DFT results

intermetallic Zr2CoZn in P4/mmm / DFT (LDA) (remark: not the ground state; doubtful: it includes the strain energy of another functional's geometry) / E_f: -0.3 eV/atom
yttrium palladium silicide (Y2PdSi) in P2_1/m / DFT (r2SCAN) / E_f: -0.9 eV/atom
Ag2Ir2Ca3SrN2 in Pmma / r2SCAN+SOC / E_f: -0.6 eV/atom
zirconium vanadium antimonide (Zr2VSb) in P4/mmm / DFT (r2SCAN) / E_f: -0.3 eV/atom
lithium tin fluoride (Li2SnF6) in P312 / MS-B86bl / E_f: -2.6 eV/atom
Ag2MgGeS4 in I-42m / PET-MAD-S 1.6 (machine-learned potential) / E_f: -0.5 eV/atom
intermetallic Pt2Ga5 in R-3m / r2SCAN+rVV10 / E_f: -0.5 eV/atom
intermetallic CaYAg2Sn2 in P-3m1 / DFT (PBEsol) / E_f: -0.6 eV/atom
Pb3HgS4 in P1 / DFT (PBEsol) / E_f: -0.4 eV/atom
calcium manganese chloride (CaMnCl4) in P2/m / DFT (PBEsol) (remark: doubtful: it includes the strain energy of another functional's geometry) / E_f: -1.7 eV/atom
barium ruthenium oxide (Ba2Ru2O7) in Fd-3m / SevenNet-0 (machine-learned potential) / E_f: -1.6 eV/atom
NaIn2Br3 in Immm / DFT (LDA) / E_f: -1.2 eV/atom
Ta2TiHfSe2Te6 in P1 / DFT (LDA) (remark: doubtful: it includes the strain energy of another functional's geometry) / E_f: -0.6 eV/atom
intermetallic Pd2NiIn in P4/mmm / WC / E_f: -0.3 eV/atom
palladium nickel copper antimonide (PdNiCuSb) in Pmmm / DFT (PBEsol) / E_f: -0.2 eV/atom
cesium sodium tantalum oxide (CsNaTa2O6) in Amm2 / r2SCAN+rVV10 / E_f: -2.8 eV/atom
SrAg2SiTe4 in I222 / DFT (LDA) / E_f: -0.4 eV/atom
titanium manganese cadmium carbide (Ti2MnCdC) in P4/mmm / hybrid DFT (HSE06) (remark: doubtful: it includes the strain energy of another functional's geometry) / E_f: 0.0 eV/atom
intermetallic Fe3Pt8 in C2/m / hybrid DFT (HSE06) / E_f: -0.4 eV/atom
intermetallic CoTaMo4 in Cmmm / DFT (r2SCAN) / E_f: 0.1 eV/atom
calcium manganese oxide (CaMnO3) in Cmcm / vdW-DF2 (remark: doubtful: it includes the strain energy of another functional's geometry) / E_f: -2.5 eV/atom; vs experimental value: CaMnO3 (Pnma): formation enthalpy = -1238 kJ/mol (powder)
zinc indium antimonide (Zn2InSb2) in I4/mmm / hybrid DFT (HSE06) / E_f: 0.0 eV/atom
AgHg2InS4 in Pmn21 / MACE-MPA-0+D3(BJ) (machine-learned potential) / E_f: -0.3 eV/atom
intermetallic V2MnAl in P4_2/mmc / DFT (r2SCAN) / E_f: -0.1 eV/atom
intermetallic ZrCdMg2 in P4/mmm / DFT (r2SCAN) / E_f: -0.1 eV/atom
lead zinc selenide (PbZn4Se5) in I4/mmm / hybrid DFT (HSE06) (remark: doubtful: it includes the strain energy of another functional's geometry) / E_f: -0.5 eV/atom
YSc4GaN6 in P3m1 / DFT (r2SCAN) / E_f: -1.8 eV/atom
SrCu2SiTe4 in I222 / DFT (PBEsol) / E_f: -0.4 eV/atom
intermetallic TaCu in Pm-3m / MACE-MPA-0 (machine-learned potential) / E_f: 0.2 eV/atom
intermetallic Hf5Zn4Al in P4/mmm / r2SCAN+SOC / E_f: -0.2 eV/atom
Hg4CdS3Te2 in Imm2 / DFT (LDA) (remark: doubtful: it includes the strain energy of another functional's geometry) / E_f: -0.2 eV/atom
Sr2SnTe5 in Cm / hybrid DFT (HSE06) (remark: doubtful: it includes the strain energy of another functional's geometry) / E_f: -0.9 eV/atom